Computed values

r²SCAN+SOC predicts that a lead atom occupying a copper lattice site in tetragonal cupric oxide (CuO) (P4_2/mmc, #131) (doped with 5% lead) has an average DOS within approximately ±0.4 eV of the Fermi level of 0.519 states/eV per atom.
MACE-MPA-0 (machine-learned potential) predicts that a neutral vacant titanium site in tetragonal TiPd4 (I4/m, #87) (30-site supercell, μ_Pd at the Pd-rich limit) has a defect formation energy of 1.05 eV.
BEEF-vdW gives trigonal Sc2MnCo3 (P-3m1, #164) a magnetic moment per atom of 0.76 μB per atom.
DFT (r2SCAN) predicts that a potassium atom occupying a strontium lattice site (site 2 of 2) in alpha-strontium metasilicate (1 out of 6) has a lattice constant a of 12.39 Å, a unit-cell edge length b of 7.249 Å, a unit-cell edge length c of 10.95 Å, an average bond length at the dopant site (8 nearest neighbors) of 2.782 Å and a per-atom volume change ΔV/V_0 of 2.388 %.
PET-MAD-S 1.6 (machine-learned potential) predicts that Ga substituting for Si (next to 3 Co, 4 Hf, 1 Nb and 1 Si) in HfNbCoSi2 (C2/m) (1 in 12) has a substitution energy of 0.89 eV.
AM05 gives Rb2RuCl4Br2 (I4/mmm) a volume per atom of 29.2 A^3/atom.
r²SCAN-L predicts that a cadmium atom occupying a scandium lattice site in tetragonal Ba2ScAgO4 (P4/mmm, #123) (1 out of 4) (remark: doubtful: it includes the strain energy of another functional's geometry) has a substitution energy of 7.79 eV.
DFT (r2SCAN) predicts that the (101) facet of tetragonal La2BiTe (I4_1/amd, #141) (slab thickness = 11.6 Å) has an average DOS within approximately ±0.2 eV of the Fermi level of 0.438 states/eV per atom.
rev-vdW-DF2 predicts that the (010) facet of orthorhombic Ta11Nb (Cmmm, #65) (slab thickness = 7.0 Å) (remark: doubtful: it includes the strain energy of another functional's geometry) has a surface energy γ of 2.71 J/m^2.
optB88-vdW predicts that the (010) facet of orthorhombic V5Si (Cmmm, #65) (slab thickness = 12.2 Å) (remark: doubtful: it includes the strain energy of another functional's geometry) has a surface energy γ of 3.15 J/m^2.
DFT (PBEsol) gives tetragonal indium bismuthide (InBi) (P4/nmm, #129) a lattice constant a of 4.884 Å and a unit-cell edge length c of 4.908 Å. Experimentally, it has a = 5.015, c = 4.78 Å.
DFT (r2SCAN) predicts that the (110) facet of tetragonal Mg2Rh (I4/mmm, #139) (slab thickness = 4.5 Å) has a ⟨d_NN⟩ of 2.598 Å, a distance between the top and bottom atomic planes of the slab of 2.441 Å and a minimum atomic pair distance r_min of 2.598 Å.
BEEF-vdW predicts that orthorhombic MgPt3 (Cmmm, #65) (remark: doubtful: it includes the strain energy of another functional's geometry) has a formation energy per atom of -0.51 eV per atom. Experiment gives MgPt3 (Pm-3m) a formation enthalpy of -178 kJ/mol (powder, 298 K, solution calorimetry in tin).
DFT (r2SCAN) gives lithium tungstate-I an average ε_∞ of 2.697, a mean long-wavelength refractive index of 1.642 and a n_e − n_o of 0.002. In experiments on Li2WO4 (R-3), the refractive index is 1.658 (powder, at 589 nm, in the basal plane, grain immersion).
hybrid DFT (HSE06) gives the (001) facet of tetragonal LuPb2 (I4/mmm, #139) (slab thickness = 11.0 Å) a calculated band gap E_g of 0.00 eV.
DFT (PBEsol) gives a neutral silver antisite on the nickel site (site 3 of 3) in orthorhombic PtNi6AgAl8 (Cmmm, #65) (32-atom supercell, elemental reference states) a defect formation energy of 1.51 eV.